Computed values

Formula, Space group, System, Theory, Remark, Result, expt.
HfC (hafnium carbide), "I4/mmm, #139", "N_C center, +0.5% biaxial strain in the (001) plane, 1/16 doping", GGA-PBEsol, -, "cell parameter a 3.272 Å; c lattice constant 4.588 Å; ⟨d_NN⟩ (dopant site, 6-fold coordination) 2.312 Å; ΔV/V (per-atom volumes) -0.178 %", -
CsCl-type LiAg, Pm-3m, -, LDA (VWN), -, calculated electronic band gap 0.00 eV, -
AuCoMg₄Li₂(11-20) surface, "R-3m, #166", 11.3 Å thin film, GGA-PBEsol, -, "near-Fermi-level density of states (DOS, window half-width ≈ 0.2 eV) 0.562 states/eV per atom", -
ordered Ga₀.₇₅Al₀.₂₅P₀.₂₅As₀.₇₅, "Amm2, #38", "neutral Vac_Al center, supercell of 32 atoms", GGA-PBE, -, mean outward relaxation of the nearest neighbours around the defect -0.243 Å; maximum host-atom displacement 0.276 Å, -
ordered In₀.₇₅Ga₀.₂₅Se₀.₆₂₅S₀.₃₇₅, -, 2D sheet, GGA-PBE, -, heat of formation -0.54 eV per atom, -
diamond cubic silicon(1 1 1) surface, "Fd-3m, #227", 9.4 Å layer with hydrogen surface passivation, r²SCAN, -, CBM depth below vacuum 3.62 eV, -
HfZrN, Pmn21, "O substituting for N, 1 in 8", GGA-PBE, -, "near-Fermi-level density of states (DOS, window half-width ≈ 0.4 eV) 0.469 states/eV per atom", -
FePd (iron palladium), "R-3m, #166", "(10-10) facet, 3.9 Å thin film", GGA-PBE, -, surface energy per unit area 1.61 J m-2, -
SnCdCa, "P31m, #157", -, LDA, -, cell parameter a 7.446 Å; c lattice constant 4.550 Å, -
In₂Zn₃Te₆, "P3m1, #156", "Cd_In center (4-fold site), substituted fraction x = 1/6", rVV10, -, "cell parameter a 4.392 Å; c lattice constant 21.43 Å; ⟨d_NN⟩ (dopant site, 4-fold coordination) 2.856 Å; ΔV/V (per-atom volumes) -0.239 %", -
NiBe(1 1 0) surface, "Pm-3m, #221", 3.7 Å thin film, r²SCAN, -, "near-Fermi-level density of states (DOS, window half-width ≈ 0.2 eV) 0.381 states/eV per atom", -
Hf2TiN3, I4/mmm, "(001) surface, 20.2 Å film", GGA-PBE, -, WF 2.31 eV, -
delta-molybdenum mononitride, "P6₃mc, #186", "Bi_Mo center (site 2 of 2), substituted fraction x = 1/16", PET-OMat-S (machine-learned potential), -, substitution energy 6.24 eV, -
wurtzite Si₀.₅Ge₀.₅(11-20) surface, "P6₃mc, #186", 11.9 Å layer with hydrogen surface passivation, r²SCAN, -, IP 4.67 eV, -
MgGeO3, Cm, -, GGA-PBEsol, -, volume per atom 10.9 Å³ per atom, "MgGeO3 (C2/c): volume 10.88 Å³/atom (293 K, diffraction)"
NaHS (sodium hydrosulfide), "P2₁/m, #11", -, HSE, -, calculated width of the largest electronic gap close to E_F 4.487 eV; calculated energy separation between the highest filled and lowest empty states 4.487 eV, -
ZrHfCN(1 1 0) surface, "P4/mmm, #123", 4.6 Å thin film, GGA-PBE, -, WF 2.31 eV, -
Zr₃SiO₈, "Cmmm, #65", "neutral Vac_O center (next to 3 Zr), supercell of 24 atoms", GGA-PBEsol, -, calculated width of the largest electronic gap close to E_F 1.301 eV; calculated energy separation between the highest filled and lowest empty states 0.236 eV, -
PbGeSi₄(11-20) surface, "P3m1, #156", 8.1 Å thin film, GGA-PBE, -, average nearest-neighbor distance ⟨d_NN⟩ 2.411 Å; film thickness (nucleus to nucleus) 7.511 Å; minimum interatomic distance 2.314 Å, -
TiGeSi(0 1 0) surface, "Fdd2, #43", 10.8 Å thin film, LDA, -, "near-Fermi-level density of states (DOS, window half-width ≈ 0.2 eV) 0.677 states/eV per atom", -
CoTiSi, "P31m, #157", "neutral Vac_Co center, 27-atom supercell, referenced to the pure elements", WC, doubtful: it includes the strain energy of another functional's geometry, E_form 2.68 eV, -
alpha-LiAlO2, R-3m, "(11-20) surface, 5.6 Å film", r²SCAN, -, IP 6.20 eV, -
ordered AgBr₀.₇₅Cl₀.₂₅, "Pm-3m, #221", "Pb_Ag center (next to 6 Br), substituted fraction x = 1/16", GGA-PBE, doubtful, substitution energy 0.02 eV, -
CuGaTe2, R-3m, -, GGA-PBEsol, -, volume per atom 22.5 Å³ per atom, -
NbZrHf₂O₈, "C222, #21", -, LDA, -, volume per atom 13.4 Å³ per atom, -
SnTiS₄, "C2/m, #12", "2D sheet, 2-layer", rev-vdW-DF2, -, calculated electronic band gap 0.00 eV, -
Sn3Ge3N8, Pm, "neutral N vacancy (site 2 of 8), 28-atom cell, from the pure elements", MACE-MPA-0+D3(BJ) (machine-learned potential), -, E_form 1.25 eV, -
α-tantalum hemicarbide, -, "B_C center, substituted fraction x = 1/9", PET-OMAD-S (machine-learned potential), -, substitution energy 0.58 eV, -
AlAg₅, "P2/m, #10", -, LDA, -, volume per atom 16.1 Å³ per atom, -
Mg₃STe₂(11-20) surface, "P-3m1, #164", 10.0 Å thin film, HSE, -, CBM depth below vacuum 3.91 eV, -
ordered Ge₁.₅Si₁.₅N₄, "C2, #5", "In_Si center (site 1 of 2), substituted fraction x = 1/6", LDA, doubtful: it includes the strain energy of another functional's geometry, substitution energy 4.40 eV, -
CdMnTe2, P-3m1, "(11-20) surface, 4.2 Å film", GGA-PBE, -, average nearest-neighbor distance ⟨d_NN⟩ 2.875 Å; film thickness (nucleus to nucleus) 2.898 Å; minimum interatomic distance 2.844 Å, -